First-principles data

* 1T-HfS2: rVV10 computed energy band gap 1.00 eV [expt.: band gap 2.01 eV (CdI2-type layered hexagonal, single crystal, 300 K, optical absorption)]
* TaOsRh2 (C2/m): vdW-DF density of states N(E) averaged over approximately E_F ± 0.4 eV 0.703 states/eV per atom
* Ga2Al2BP5 (R3m), +1.5% biaxial strain parallel to (10-10), zero out-of-plane strain: DFT (PBEsol) (remark: doubtful) static dielectric constant 11.8
* PtCdAgZn (P4mm), lattice parameters set to PtAuAgZn values: hybrid DFT (HSE06) (remark: doubtful) ⟨v_F⟩ 10.57 10⁵ m/s
* ScCo2Al (Fm-3m): HSE03 (remark: doubtful: the run may have ended in a false, metastable or unconverged electronic or spin state; without LO-TO splitting) top zone-centre optical mode 337 cm^-1
* ordered Hg0.5Cd0.5C2N2S2 (I-4), under uniaxial strain of +3% in the [100] direction, other dimensions fixed: DFT (PBEsol) static dielectric constant 5.7
* BeCd3Te3Se (R3m): Hartree-Fock+SOC ΔE_mix vs. P-43m BeCd3Se4 and P-43m BeCd3Te4 15.04 meV/atom
* Zn2P (Fm-3m): DFT (r2SCAN) volume per atom 17.1 Å^3/atom
* ordered CdS0.4Te0.6 (I-4m2): SCAN+rVV10 computed direct band gap 0.880 eV
* BaSrAu2P2 (P-3m1): PET-OMAD-S (machine-learned potential) polycrystalline shear modulus in the Voigt-Reuss-Hill approximation 39.83 GPa, modulus of elasticity (Hill average) 99.58 GPa, c11 144.1 GPa, c12 46.38 GPa, c13 34.91 GPa, c33 93.30 GPa
* CsNaTe (P-6m2): PET-OMAD-S (machine-learned potential) volume per atom 41.5 Å^3/atom
* Cs2N3I (P4/mbm): r²SCAN+D3(BJ) highest zone-center phonon frequency of the computed cell 2111 cm^-1